Computed values

Al<sub>5</sub>GaAs<sub>4</sub>Sb<sub>2</sub> (Cm, No. 8) was studied in PBE, where its m<sub>e</sub>* equals 0.08 m0.
Sulfur substituting for arsenic (site 2 of 4) in GaAl<sub>5</sub>As<sub>6</sub> (gallium aluminum arsenide) (Pmm2, No. 25) (1/12 substitution) was studied in PET-OMAD-S (machine-learned potential), where its substitution energy equals -0.51 eV.
Ca2SeSO6 (Pmn21) was studied in PBE (remark: doubtful), where its m<sub>e</sub>* equals 1.86 m0.
A two-dimensional crystal of ordered InSe<sub>0.5</sub>S<sub>0.5</sub> (P6<sub>3</sub>mc, No. 186) (2-layer) was studied in r2SCAN+D3(BJ) (remark: doubtful), where its ionisation energy equals 6.28 eV.
Within r2SCAN, the neutral boron vacancy (site 1 of 3) in hP12-WB<sub>2</sub> (48-site supercell, μ_B at the B-rich limit) is found to have an energy of formation of 2.58 eV.
demicheleite-(I) (BiSI) (Pnma) was studied in BLYP (remark: doubtful: it includes the strain energy of another functional's geometry), where its ΔE<sub>f</sub> equals -0.41 eV/atom. In the lab, it shows a formation enthalpy of -121.2 kJ/mol, or -0.4187 eV/atom (powder, 298 K, EMF with an ionic-liquid electrolyte).
Within PBE, the (010) surface of ordered Mg<sub>0.8</sub>Cd<sub>0.2</sub>O (Immm, No. 71) (6.6 Å thick layer) is found to have a γ<sub>surf</sub> of 0.70 J m⁻².
Within LDA, the (100) surface of Pb<sub>4</sub>SnS<sub>5</sub> (lead tin sulfide) (I4/mmm, No. 139) (8.5 Å thick layer) is found to have an ionisation energy of 4.77 eV.
Within PBEsol, the (11-20) surface of PdPtF<sub>6</sub> (palladium platinum fluoride) (R-3, No. 148) (10.5 Å thick layer) (remark: doubtful: it includes the strain energy of another functional's geometry) is found to have a γ<sub>surf</sub> of 0.53 J m⁻².
The (001) surface of IrO<sub>2</sub> (iridium oxide) (Pa-3, No. 205) (12.2 Å thick layer) was studied in revPBE (remark: doubtful: it includes the strain energy of another functional's geometry), where its γ<sub>surf</sub> equals 1.47 J m⁻².
Li8Ag4BiSb3 (P-43m) was studied in r2SCAN, where its atomic volume equals 18.5 Å³ per atom.
Within LDA, a two-dimensional crystal of NbWReS<sub>6</sub> (niobium tungsten rhenium sulfide) (Cm, No. 8) (2-layer) (remark: doubtful) is found to have an ionisation energy of 5.48 eV.
Within HSE06, spinel Sn3N4 (Fd-3m) is found to have a calculated maximum bandgap in the neighbourhood of the Fermi energy of 1.658 eV and a calculated gap between the highest occupied and lowest unoccupied levels of 1.658 eV. As measured, Sn3N4 (Fd-3m) has a band gap of 1.55 eV (γ, spinel).
A neutral lattice vacancy in Si (32-atom supercell, referenced to the pure elements) was studied in r2SCAN (remark: doubtful: it includes the strain energy of another functional's geometry), where its energy of formation equals 4.06 eV. Experiment gives Si (Fd-3m) a vacancy formation energy of 3.6 eV (EPR).
Selenium substituting for chlorine (next to 4 Br, 4 Cl and 3 La) in ordered LaCl<sub>1.5</sub>Br<sub>1.5</sub> (Pm, No. 6) (8.33% Se substitution) was studied in PBEsol, where its calculated maximum bandgap in the neighbourhood of the Fermi energy equals 2.475 eV and its calculated gap between the highest occupied and lowest unoccupied levels equals 0.430 eV.
Within MS2, the (010) surface of GaAlAs2 (Cm) (10.1 Å film) is found to have an ionisation energy of 5.37 eV.